Calculated properties

* rhombohedral Si2CGe (#160): PBEsol density of states within about 0.2 eV of the Fermi energy 0.223 states/eV per atom, ⟨vF⟩ 7.054 10⁵ m/s
* HfNi3 (R-3m), (0001) surface, 12.7 Å film: PBEsol WF 4.65 eV
* monoclinic Sr2MgB2O6 (#12), (100) slab, 12.0 Å thin film: PBE theoretical energy band gap 3.21 eV; vs measured: bulk Sr2MgB2O6 (C2/m): optical gap 7.21 eV (single crystal, UV cut-off edge in transmission)
* Sn3S2Se4 (Cm), sheet, 2 layers: PBE+D3(BJ) (remark: doubtful) valence band maximum below the vacuum level 5.84 eV
* rhombohedral GeP3 (#166): PET-MAD-S 1.6 (machine-learned potential) volume 17.9 A^3/atom; vs measured: volume 17.81 Å³/atom (diffraction)
* orthorhombic Fe2SeTe (#59), (100) slab, 5.8 Å thin film: vdW-DF-cx magnetic moment 0.85 μB/atom
* HfZrTi2N4 (Pmm2), neutral Hf vacancy, 32-atom cell, from the pure elements: PBE (remark: doubtful: it includes the strain energy of another functional's geometry) formation energy 3.30 eV
* beta-GaSe (#194): HSE06@PBE theoretical Eg^dir 1.563 eV; vs measured: smallest direct gap 1.97 eV (powder, diffuse reflectance)
* ScGa2AlN4 (P3m1): MACE-MPA-0 (machine-learned potential) volume 12.1 A^3/atom
* rhombohedral CoNiSi4 (#166), point defect Va(Co)^×, 24-atom host supercell: LDA density of states within about 0.4 eV of the Fermi energy 0.254 states/eV per atom
* fcc Fe (#225), (001) slab, 3.5 Å thin film: PBE (remark: not the ground state) electronic density of states at the Fermi level N(EF) 0.812 states/eV per atom, spin polarization around the Fermi energy -32.87 %, maximum local spin moment 2.727 μB
* monoclinic TiMoWNiGe8 (#6): PBE formation enthalpy -0.10 eV/atom